Relaxed structures from a DFT study of Re on Si's site in Si2ON2 (Cmc21)

They can include metastable forms and reference structures, such as a clean host or a free molecule. Learned potentials proposed many of the starting structures, and made any amorphous part.

A periodic cell (N32O16ReSi31, charge -1, net moment 2 μB), relaxed in DD-RSH-CAM:
80
Lattice="8.8846 -5.5009 0 -8.8846 -5.5009 0 0 -5.5009 -9.712" pbc="T T T"
Re 1.22 -15.687 -9.691
Si -1.541 -10.189 -9.704
Si 1.621 -10.242 -9.709
Si 7.092 -10.053 -9.683
O -4.498 -12.53 -9.64
O 4.492 -12.625 -9.548
O 0.04 -9.953 -9.49
O -0.422 -14.768 -9.425
N 1.999 -11.727 -8.952
N 6.925 -11.618 -8.953
N 2.56 -9.018 -8.955
N 2.56 -14.404 -8.911
N -2.002 -11.678 -8.946
N -2.409 -8.905 -8.941
N 6.051 -8.921 -8.937
N 1.948 -6.37 -8.92
Si 1.579 -11.886 -7.296
Si -1.572 -11.83 -7.291
Si -5.979 -9.102 -7.291
Si -2.833 -9.058 -7.281
Si 2.838 -9.12 -7.263
Si 1.579 -6.37 -7.29
Si -1.571 -6.277 -7.286
Si 5.918 -9.049 -7.245
O -0.006 -12.137 -7.1
O -4.393 -9.343 -7.04
O -0.013 -6.551 -7.029
O 4.388 -9.36 -6.886
N -2.487 -13.059 -6.515
N 2.467 -13.124 -6.509
N -6.844 -10.386 -6.524
N 1.945 -10.383 -6.527
N -1.934 -10.32 -6.523
N 6.882 -10.291 -6.527
N -2.454 -7.551 -6.528
N 2.42 -7.64 -6.495
Si -1.549 -10.173 -4.856
Si 1.593 -10.236 -4.85
Si -6.025 -7.487 -4.864
Si 2.878 -7.491 -4.857
Si -2.868 -7.421 -4.866
Si -1.56 -4.676 -4.87
Si 1.602 -4.747 -4.879
Si 6.033 -7.419 -4.843
O 0.023 -4.467 -4.691
O 0.022 -9.917 -4.63
O -4.447 -7.197 -4.648
O 4.454 -7.182 -4.648
N 1.937 -11.762 -4.13
N -1.97 -11.656 -4.079
N -6.417 -8.988 -4.107
N 2.518 -8.99 -4.106
N -2.443 -8.91 -4.102
N 6.491 -8.901 -4.087
N -1.992 -6.16 -4.09
N 1.99 -6.233 -4.093
Si -2.889 -9.051 -2.449
Si 2.934 -9.133 -2.433
Si -7.271 -6.354 -2.443
Si 1.596 -6.391 -2.431
Si -1.561 -6.332 -2.429
Si 7.317 -6.279 -2.407
Si -2.792 -3.556 -2.426
Si 2.84 -3.627 -2.445
O -4.458 -9.325 -2.264
O 0.008 -6.633 -2.251
O 0.01 -11.982 -2.184
O 4.528 -9.296 -2.246
N 2.157 -10.442 -1.763
N -6.495 -7.679 -1.675
N -2.473 -7.572 -1.663
N 2.495 -7.633 -1.675
N 6.497 -7.577 -1.651
N 1.996 -4.899 -1.666
N -1.923 -4.827 -1.659
N -2.068 -10.319 -1.649
Si 2.913 -7.478 -0.004
Si -2.95 -7.394 -0.013
Si 2.852 -1.993 -0.028
Si -2.824 -1.91 -0.003

A periodic cell (N32O16ReSi31, charge -1), relaxed in DD-RSH-CAM with forces of up to 0.29 eV/Å left:
80
Lattice="8.8846 -5.5009 0 -8.8846 -5.5009 0 0 -5.5009 -9.712" pbc="T T T"
Re 1.327 -15.565 -9.691
Si -1.559 -10.202 -9.703
Si 1.605 -10.232 -9.707
Si 7.06 -10.116 -9.69
O 4.514 -12.572 -9.582
O -4.514 -12.545 -9.617
O 0.021 -9.967 -9.489
O -0.408 -14.957 -9.427
N 2.004 -11.718 -8.952
N 2.532 -9.003 -8.954
N -2.007 -11.694 -8.947
N 6.914 -11.655 -8.939
N -6.206 -8.881 -8.893
N -2.429 -8.923 -8.937
N 6.082 -8.931 -8.941
N 1.901 -6.344 -8.939
Si 1.592 -11.878 -7.293
Si -1.564 -11.84 -7.293
Si -5.937 -9.099 -7.262
Si -2.818 -9.07 -7.267
Si 2.828 -9.102 -7.267
Si -1.565 -6.286 -7.278
Si 1.576 -6.339 -7.311
Si 5.921 -9.056 -7.246
O 0.006 -12.148 -7.115
O -4.367 -9.361 -6.974
O -0.009 -6.532 -7.003
O 4.383 -9.349 -6.906
N -2.478 -13.068 -6.517
N 2.484 -13.114 -6.504
N -6.834 -10.369 -6.519
N 1.943 -10.372 -6.527
N -1.914 -10.33 -6.523
N 6.87 -10.303 -6.524
N -2.439 -7.564 -6.519
N 2.422 -7.615 -6.51
Si -1.544 -10.183 -4.854
Si -6.022 -7.476 -4.856
Si 2.875 -7.471 -4.872
Si -2.863 -7.432 -4.863
Si -1.566 -4.683 -4.871
Si 1.598 -4.737 -4.878
Si 1.595 -10.223 -4.85
Si 6.03 -7.425 -4.849
O 4.452 -7.173 -4.658
O 0.017 -4.464 -4.692
O 0.023 -9.915 -4.623
O -4.441 -7.2 -4.643
N -1.969 -11.667 -4.085
N 1.942 -11.749 -4.131
N -6.426 -8.976 -4.104
N 2.517 -8.967 -4.121
N -2.443 -8.923 -4.098
N 6.481 -8.908 -4.09
N -1.994 -6.166 -4.09
N 1.988 -6.221 -4.09
Si -2.902 -9.064 -2.45
Si 2.921 -9.117 -2.449
Si 1.586 -6.38 -2.431
Si -7.28 -6.348 -2.445
Si -1.574 -6.339 -2.429
Si 7.314 -6.295 -2.415
Si -2.802 -3.564 -2.43
Si 2.83 -3.618 -2.441
O -4.471 -9.328 -2.264
O 4.515 -9.281 -2.251
O 0.004 -11.979 -2.2
O -0.001 -6.635 -2.246
N 2.142 -10.424 -1.788
N -2.096 -10.344 -1.654
N -6.504 -7.668 -1.677
N -2.485 -7.583 -1.664
N 2.481 -7.623 -1.665
N 1.981 -4.89 -1.664
N -1.944 -4.839 -1.657
N 6.509 -7.596 -1.649
Si -2.965 -7.406 -0.013
Si 2.948 -7.441 -0.007
Si 2.814 -1.971 -0.023
Si -2.817 -1.929 -0.004

A periodic cell (N32O16ReSi31, charge -2, net moment 3 μB), relaxed in DD-RSH-CAM with forces of up to 0.30 eV/Å left:
80
Lattice="8.8846 -5.5009 0 -8.8846 -5.5009 0 0 -5.5009 -9.712" pbc="T T T"
O 0.143 -13.746 -9.665
Si -2.858 -13.01 -9.71
Si 2.921 -12.927 -9.701
Si 7.434 -10.25 -9.703
Si -1.591 -10.239 -9.705
Si 1.588 -10.187 -9.703
Si 2.832 -7.382 -9.698
O 4.498 -12.567 -9.594
O -4.438 -12.721 -9.535
O -0.01 -9.972 -9.515
N -2.496 -14.518 -8.963
N -6.953 -11.692 -8.957
N 2.454 -8.923 -8.952
N 2.687 -14.379 -8.918
N -2.005 -11.721 -8.936
N 6.92 -11.748 -8.923
N 2.051 -11.644 -8.933
N -2.484 -8.977 -8.942
Si -1.545 -11.874 -7.297
Si 1.616 -11.833 -7.292
Si -5.955 -9.068 -7.296
Si -2.84 -9.113 -7.266
Si 2.859 -9.06 -7.295
Si 6.018 -9.123 -7.309
Si -1.546 -6.36 -7.282
Si 1.597 -6.296 -7.336
O 0.033 -12.083 -7.081
O 4.438 -9.333 -7.072
O 0.022 -6.569 -7.012
O -4.392 -9.35 -6.947
N -2.418 -13.14 -6.526
N 2.49 -13.08 -6.502
N -1.952 -10.381 -6.52
N 6.88 -10.38 -6.512
N -6.866 -10.32 -6.519
N 1.993 -10.329 -6.518
N -2.406 -7.63 -6.501
N 2.467 -7.571 -6.525
Si -1.557 -10.233 -4.858
Si 1.605 -10.194 -4.853
Si -2.846 -7.486 -4.852
Si 6.042 -7.484 -4.873
Si -6.008 -7.446 -4.854
Si 2.881 -7.438 -4.877
Si -1.569 -4.732 -4.863
Si 1.601 -4.694 -4.873
O 0.016 -9.958 -4.657
O -4.42 -7.218 -4.65
O 4.47 -7.204 -4.686
O 0.009 -4.466 -4.676
N -1.973 -11.725 -4.103
N 2.01 -11.687 -4.103
N -2.443 -8.978 -4.086
N 6.438 -8.973 -4.09
N -6.438 -8.926 -4.081
N 2.477 -8.917 -4.109
N -1.979 -6.217 -4.086
N 2.031 -6.169 -4.091
Si -2.859 -9.13 -2.42
Si 2.852 -9.081 -2.428
Si -1.562 -6.373 -2.425
Si 7.312 -6.371 -2.436
Si -7.31 -6.306 -2.431
Si 1.611 -6.324 -2.43
Si -2.864 -3.621 -2.427
Si 2.857 -3.556 -2.418
O 0 -12.16 -2.301
O 4.442 -9.365 -2.253
O -4.448 -9.339 -2.251
O 0.024 -6.566 -2.3
N 1.891 -10.298 -1.767
N -2.021 -10.409 -1.665
N -6.419 -7.566 -1.667
N -2.446 -7.632 -1.669
N 2.522 -7.557 -1.678
N 6.463 -7.649 -1.662
N -1.995 -4.888 -1.656
N 1.978 -4.822 -1.659
Re 0.955 -9.807 -0.012
Si -2.846 -1.96 -0.002

A periodic cell (N32O16ReSi31, charge -5, net moment 2 μB), relaxed in DD-RSH-CAM with forces of up to 0.18 eV/Å left:
80
Lattice="8.8846 -5.5009 0 -8.8846 -5.5009 0 0 -5.5009 -9.712" pbc="T T T"
Si 2.903 -12.925 -9.673
Si 1.596 -10.172 -9.692
Si 2.915 -7.44 -9.703
O -4.358 -12.793 -9.604
O 4.484 -12.57 -9.489
O -0.004 -9.923 -9.543
N 7.011 -11.728 -9.122
N -2.396 -14.471 -8.994
N -1.956 -11.699 -8.997
N -2.488 -8.946 -9.007
N 2.533 -14.315 -8.864
N -6.648 -11.7 -8.871
N 2.001 -11.637 -8.908
N 2.485 -8.952 -8.909
O 8.631 -10.332 -8.327
Si -1.184 -6.039 -7.558
Si 6.069 -9.105 -7.356
Si -1.569 -11.817 -7.329
Si 1.61 -11.822 -7.25
Si -5.978 -9.034 -7.288
Si -2.813 -8.975 -7.311
Si 1.704 -6.297 -7.312
Si 2.896 -9.076 -7.25
O 0.011 -12.055 -7.092
O 4.483 -9.358 -7.117
O -4.381 -9.256 -7.016
O 0.168 -6.745 -6.945
N -2.46 -13.082 -6.575
N -1.964 -10.318 -6.583
N -2.344 -7.515 -6.598
N -6.777 -10.333 -6.475
N 2.027 -10.338 -6.45
N 6.884 -10.346 -6.518
N 2.546 -7.597 -6.469
N 2.453 -13.066 -6.439
Si -2.808 -7.426 -4.973
Si -1.582 -10.205 -4.909
Si 6.025 -7.478 -4.909
Si -1.544 -4.717 -4.907
Si 1.638 -4.691 -4.862
Si 1.601 -10.223 -4.759
Si 2.865 -7.487 -4.803
Si -6.007 -7.403 -4.786
O -0.003 -10 -4.693
O -4.399 -7.17 -4.688
O 0.042 -4.454 -4.697
O 4.458 -7.267 -4.638
N -2.045 -11.687 -4.176
N -2.435 -8.926 -4.159
N 6.469 -8.955 -4.134
N -6.397 -8.931 -4.069
N -1.943 -6.193 -4.119
N 2.043 -6.164 -4.071
N 2.001 -11.687 -3.981
N 2.4 -8.92 -4
Si -2.798 -9.137 -2.475
O 8.763 -6.967 -2.536
Si 7.265 -6.387 -2.494
Si -1.536 -6.349 -2.467
Si -2.898 -3.61 -2.482
Si 1.651 -6.304 -2.406
Si 2.897 -3.569 -2.411
O 4.433 -9.404 -2.348
O -4.402 -9.339 -2.288
O 0.052 -6.51 -2.279
Si 2.791 -9.12 -2.249
Si -7.491 -6.341 -2.221
N -2.006 -10.427 -1.747
N -2.413 -7.613 -1.729
N 6.336 -7.627 -1.73
N 2.635 -7.438 -1.669
N -1.979 -4.857 -1.702
N -6.429 -7.651 -1.627
N 2.001 -4.808 -1.64
N 0.036 -9.159 -0.804
Re 1.576 -10.196 -0.624
Si -2.785 -7.52 -0.055
Si -2.855 -1.905 -0.052
Si -1.172 -10.106 -0.026
Si -1.589 -4.69 -0.04
